{"compound": "cubic Y₂BaO₄", "space_group": "Fd-3m, No. 227", "system": "+0.75% (110) biaxial strain", "method": "HSE06", "theoretical Eg [eV]": 4.79}
{"compound": "tetragonal GaMnV", "space_group": "I4mm, No. 107", "method": "r2SCAN", "remark": "without LO-TO splitting", "top zone-centre optical mode [cm^-1]": 359}
{"compound": "triclinic AlGaHgTeS₂Se", "space_group": "P1, No. 1", "method": "PBEsol", "hole conductivity effective mass (directional harmonic mean) [mₑ]": 0.299, "modulus of rigidity (Hill average) [GPa]": 20.36, "Young's modulus E in the Hill approximation [GPa]": 51.81, "highest Gamma-point phonon wavenumber of the calculated cell [cm^-1]": 428.4, "mixing energy relative to HgGaAlS₃Se and HgGaAlTe₃Se in the P1 structure [meV per atom]": 10.76, "Poisson's ratio (Voigt–Reuss–Hill average)": 0.272}
{"compound": "TiVTaS6", "space_group": "P3m1", "system": "on the lattice of TiSnTaS6", "method": "PBEsol+DMFT", "theoretical Eg [eV]": 0.00}
{"compound": "cubic Mo₄ZrHf", "space_group": "F-43m, No. 216", "method": "LDA", "formation energy [eV per atom]": -0.14}
{"compound": "rhombohedral TiLa₂CaO₆", "space_group": "R3, No. 146", "method": "HSE06+BSE", "remark": "doubtful", "lowest direct exciton binding energy [eV]": 0.878, "energy of the first bright exciton [eV]": 4.488, "index of refraction n at a wavelength of 589 nm accounting for electron-hole attraction": 2.233}
{"compound": "CaYSe2", "space_group": "P4/mmm", "method": "r2SCAN", "elastic stiffness c13 [GPa]": 19.02, "elastic stiffness c33 [GPa]": 164.2, "elastic stiffness c44 [GPa]": 31.31, "Poisson's ratio (Voigt–Reuss–Hill average)": 0.237, "polycrystalline longitudinal elastic wave velocity vl [km/s]": 5.118, "polycrystalline shear wave velocity [km/s]": 3.003}
{"compound": "tetragonal InCsS₂", "space_group": "I-4m2, No. 119", "method": "PBEsol", "min. optical phonon freq. at Γ (imag. as negative) [cm^-1]": 58.69, "mean electronic dielectric constant ε∞": 5.169, "lattice thermal conductivity at room temperature, averaged over x, y and z [W/mK]": 2.196, "κL (⊥ c, 300 K) [W/mK]": 2.595, "c-axis lattice thermal conductivity at room temperature [W/mK]": 1.399, "isotropic average of the lattice thermal conductivity tensor at room temperature in the absence of isotopic disorder [W/mK]": 2.203}
{"compound": "hexagonal SnInAg₆", "space_group": "P-6m2, No. 187", "method": "PBEsol", "elastic stiffness c33 [GPa]": 166.2, "elastic stiffness c44 [GPa]": 34.51, "Poisson's ratio (Voigt–Reuss–Hill average)": 0.360, "polycrystalline longitudinal elastic wave velocity vl [km/s]": 3.773, "polycrystalline shear wave velocity [km/s]": 1.764, "elastic-constant Debye temperature TD [K]": 225.8}
{"compound": "orthorhombic Pt₂Ta", "space_group": "Immm, No. 71", "system": "[100]–[010] shear strain: +1.2%", "method": "LDA", "electronic density of states near the Fermi level (within about 0.2 eV) [states/eV per atom]": 0.525, "average vF [10⁵ m/s]": 6.034}
{"compound": "antiperovskite Ca3SnO", "space_group": "Pm-3m", "method": "HSE06", "volume [Å^3/atom]": 22.5, "measured": "volume = 22.59 Å³/atom (diffraction)"}
{"compound": "tetragonal MnCeGe", "space_group": "P4/nmm, No. 129", "method": "HSEsol", "theoretical Eg [eV]": 0.00}
{"compound": "hexagonal SrHSBr", "space_group": "P6₃mc, No. 186", "method": "PBEsol", "remark": "doubtful: it relaxed to a cell whose proportions differ from the given one's by over 8%", "theoretical Eg [eV]": 3.84}
{"compound": "triclinic AlPOTe₂Se", "space_group": "P1, No. 1", "method": "PBEsol+D3(BJ)", "remark": "doubtful: it includes the strain energy of another functional's geometry", "mixing energy relative to AlPOSe₃ and AlPOTe₃ in the P1 structure [meV per atom]": 10.71}
{"compound": "BaSeSO6", "space_group": "R3", "system": "+1.6% biaxial strain in the (0001) plane", "method": "rVV10", "volume [Å^3/atom]": 22.9}
{"compound": "tetragonal Cu₂AgI₄", "space_group": "P-42m, No. 111", "system": "-1.2% (001) biaxial strain", "method": "GFN1-xTB (tight binding)", "theoretical Eg [eV]": 0.00}
{"compound": "Nb4Ta3TiSi4", "space_group": "C2/m", "method": "PBEsol", "theoretical Eg [eV]": 0.00}
{"compound": "monoclinic Pb₂CuAs₃", "space_group": "Cc, No. 9", "system": "+1.5% (010) biaxial strain", "method": "PBEsol", "volume [Å^3/atom]": 27.5}
{"compound": "trigonal Ga₂Au₂ScCa", "space_group": "P-3m1, No. 164", "method": "vdW-DF3-opt1", "electronic density of states near the Fermi level (within about 0.2 eV) [states/eV per atom]": 0.411}
{"compound": "rhombohedral Al₅N₂P₃", "space_group": "R3m, No. 160", "system": "uniaxial [11-20] strain of -2.4%, laterally clamped", "method": "r2SCAN", "average nearest-neighbor distance [Å]": 2.070, "min. N–1NN distance [Å]": 1.888, "longest N bond length in the first coordination shell [Å]": 2.132}
{"compound": "CuNb2O6", "space_group": "P-1", "method": "MACE-MPA-0 (machine-learned potential)", "remark": "not the ground state", "formation energy [eV per atom]": -2.23}
{"compound": "tetragonal RbCs₃S₂", "space_group": "P-4m2, No. 115", "system": "0.5 GPa", "method": "r2SCAN", "lattice parameter a [Å]": 5.652, "lattice parameter c [Å]": 7.992, "theoretical density [g/cm3]": 3.566, "average nearest-neighbor distance [Å]": 3.452}
{"compound": "tetragonal Zn₂HgCdTe₄", "space_group": "P-4m2, No. 115", "method": "SevenNet-l3i5 (machine-learned potential)", "modulus of rigidity (Hill average) [GPa]": 15.15, "Young's modulus E in the Hill approximation [GPa]": 40.21, "elastic stiffness c11 [GPa]": 63.70, "elastic stiffness c12 [GPa]": 19.04, "elastic stiffness c13 [GPa]": 33.03, "elastic stiffness c33 [GPa]": 50.83}
{"compound": "orthorhombic SnPbIn₂KRb", "space_group": "Imm2, No. 44", "method": "HSE06", "remark": "doubtful", "electronic density of states near the Fermi level (within about 0.4 eV) [states/eV per atom]": 0.207}